Q: What does BEEF-vdW give for monoclinic vanadium ditelluride (-1% (010) biaxial strain)?
A: The volume is 25.3 Å³/atom.

Task: estimate the DFT (r2SCAN) result for orthorhombic Zr2Cd3Ga in Fmmm, No. 69.
Answer: volume 20.4 Å³/atom

Q: What does DFT-PBEsol give for tetragonal Co5Al4Ge in P4/mmm, No. 123 (antiferromagnetic order between adjacent (110) planes)?
A: The volume is 11.3 Å³/atom.

Q: What does MS-B86bl give for Cs2TlCrF6 in Fm-3m?
A: The volume is 20.9 Å³/atom.

Q: What does PET-OMat-S (machine-learned potential) give for orthorhombic Ta6CrOsRu4 in Immm, No. 71?
A: The volume is 15.8 Å³/atom.

Q: What does r²SCAN+D3(BJ) give for C10H6N2Se2 in P-1?
A: The volume is 12.6 Å³/atom.

Q: What does hybrid DFT (HSE06) give for Ba2SrIn2As4 in C2/m (+2.4% biaxial strain in the (001) plane)?
A: The volume is 31.3 Å³/atom.

Q: What does HSE06+D3 give for triclinic C6H12Cl2HgN4O3 in P-1, No. 2?
A: The volume is 10.6 Å³/atom.
Experiment gives it a volume of 10.76 Å³/atom (294 K, diffraction).

Task: estimate the DFT-PBEsol result for beta-cristobalite SiO2 in I-42d.
Answer: volume 15.3 Å³/atom
Experiment gives SiO2 (P3221) a volume of 12.56 Å³/atom (298 K, diffraction).

Q: What does PET-MAD-S 1.6 (machine-learned potential) give for Cu2C3S3 in P-1?
A: The volume is 14.8 Å³/atom.

Task: estimate the rSCAN result for rhombohedral BaCuZn2 in R-3m, No. 166.
Answer: volume 23.6 Å³/atom

Task: estimate the DFT (r2SCAN) result for rhombohedral Nb3Mo3PbGe in R3, No. 146 (uniaxial strain ∥ [0001]: +2%).
Answer: volume 17.1 Å³/atom

Task: estimate the GFN1-xTB (tight binding) result for Ga4SbN3 in P63mc.
Answer: volume 16.1 Å³/atom

Task: estimate the rVV10 result for C7H3ClN2O2 in P-1.
Answer: volume 12.1 Å³/atom
As measured, it has a volume of 12.91 Å³/atom (294 K, diffraction).

Q: What does DFT (r2SCAN) give for BaPb2Nb2O8 in R3m?
A: The volume is 17.0 Å³/atom.

Task: estimate the DFT (r2SCAN) result for tetragonal TaRh in P4/nmm, No. 129.
Answer: volume 16.0 Å³/atom